Calculated properties

PBE+U predicts that double perovskite Cs₂NaBiF₆ has a volume of 19.8 Å³/atom. Experimentally, it has a volume of 19.40 Å³/atom (diffraction).
CHGNet 0.3.0 (machine-learned potential) gives LiMg₇ (No. 187) (+1% isotropic strain within the (0001) plane) a volume of 22.8 Å³/atom.